{"formula": "TiAu2", "sg": "I4/mmm, tetragonal", "case": "-1.2% biaxial strain in the (100) plane", "xc": "r2SCAN meta-GGA", "cell volume per atom [Å^3/atom]": 16.8, "experiment": "unstrained TiAu2 (I4/mmm): volume = 16.74 Å³/atom (diffraction)"}
{"formula": "AlPbO3", "sg": "P-31m", "case": "+1% uniaxial strain along [11-20]", "xc": "HSE06 hybrid DFT", "cell volume per atom [Å^3/atom]": 14.8}